Calculated properties

1. spinel magnesium orthogermanate: r2SCAN-L computed band gap 3.58 eV [experimental value: Mg2GeO4 (spinel, Fd-3m): optical gap = 5.1 eV (film, spectroscopic ellipsometry)]
2. tetragonal Ba$_5$In [P4/mmm], +2.4% biaxial strain in the (100) plane: hybrid DFT (HSE06) computed band gap 0.00 eV
3. rhombohedral AlBNAs [R3m], -3% biaxial strain in the (11-20) plane, other dimensions held: hybrid DFT (HSE06) computed band gap 0.76 eV
4. hexagonal Ti$_6$InSb$_2$ [P$\bar{6}$2m]: hybrid DFT (HSE06) computed band gap 0.00 eV
5. hexagonal titanium(IV) carbide (TiC) [P$\bar{6}$m2], on the lattice of TiN: HISS computed band gap 0.00 eV
6. TiAg2BeS4 [I-42m]: PBEsol+DMFT computed band gap 0.95 eV
7. rhombohedral ordered Mg$_{0.5}$Cd$_{0.5}$S$_{0.5}$Te$_{0.5}$ [R3m], +2% biaxial strain in the (0001) plane: DFT-PBEsol computed band gap 0.85 eV
8. C16 Zr$_2$Ni: PBEsol+DMFT computed band gap 0.00 eV [experimental value: band gap = 0 eV (a metal, no gap)]
9. monoclinic Sr$_2$ScNbO$_6$ [C2/m], +3.6% shear strain between [001] and [010]: AM05 computed band gap 3.03 eV
10. orthorhombic Sn$_3$PbSi$_2$ [Imm2], on the lattice of Sn3GeSi2: hybrid DFT (HSE06) computed band gap 0.31 eV
11. Cs2BaCaZnSe4 [Cm], +1% biaxial strain in the (010) plane: hybrid DFT (HSE06) computed band gap 2.56 eV
12. tetragonal DyPtSi$_3$ [I4mm]: DFT-PBEsol computed band gap 0.00 eV
13. tetragonal AlBAs$_2$ [P$\bar{4}$m2]: hybrid DFT (HSE06) computed band gap 1.34 eV
14. cubic ordered Mg$_{0.75}$Hg$_{0.25}$Te [P$\bar{4}$3m], at 4 GPa: hybrid DFT (HSE06) computed band gap 2.14 eV
15. orthorhombic CoPt$_3$O$_6$ [Cmmm]: hybrid DFT (HSE06) (remark: not the ground state) computed band gap 1.28 eV
16. Al2NP [P3m1], +1% biaxial strain in the (0001) plane, other dimensions held: vdW-DF2 computed band gap 0.18 eV
17. orthorhombic disodium trisulfide (Na$_2$S$_3$) [Fdd2]: DFT (r2SCAN) computed band gap 2.10 eV
18. In5NP3As [Imm2], -1% uniaxial strain along [100]: HISS+SOC computed band gap 0.83 eV
19. Mg2Zn4S2TeSe3 [C2]: hybrid DFT (HSE06) computed band gap 2.55 eV
20. monoclinic Na$_2$Ga$_2$OSe$_3$ [C2], -1% uniaxial strain along [010]: PBEsol+D3(BJ) computed band gap 1.67 eV
21. TaTiSb [P4/nmm], on the lattice of HfTiSb: DFT (r2SCAN) computed band gap 0.00 eV
22. Si4GeSn3 [Cm], -3% uniaxial strain along [100], other dimensions held: MS2 computed band gap 0.15 eV
23. rhombohedral Ga$_7$P$_3$As$_3$Sb [R3m], -1.2% uniaxial strain along [0001]: DFT (r2SCAN) computed band gap 0.20 eV
24. rhombohedral MgBi$_2$Te$_4$ [R$\bar{3}$m]: HSE06+D3 computed band gap 1.19 eV
25. MgAl3 [Pm-3m]: hybrid DFT (HSE06) computed band gap 0.00 eV
26. 3R-niobium(IV) sulfide: HSEsol computed band gap 0.00 eV [experimental value: NbS2 (2H, P63/mmc): band gap = 0 eV (a metal, no gap)]
27. cubic MgPtPdSn [F$\bar{4}$3m]: HSEsol computed band gap 0.00 eV
28. tetragonal CsNaCdSe$_2$ [I$\bar{4}$m2], on the lattice of CsNaCdS2: DFT (LDA) computed band gap 1.34 eV
29. CdI2-type hafnium(IV) telluride, at 0.5 GPa: HSE06+D3(BJ) computed band gap 0.00 eV
30. B20 iron monosilicide, +3% biaxial strain in the (001) plane: mBJ computed band gap 0.27 eV [experimental value: unstrained FeSi (B20 (ε), P213): band gap = 0.05 eV]
31. orthorhombic Sc$_2$GaN$_3$ [Immm]: SG4 computed band gap 0.75 eV
32. Sn2Ge3S2Te3 [Cm], -0.5% uniaxial strain along [100]: DFT (r2SCAN) computed band gap 0.59 eV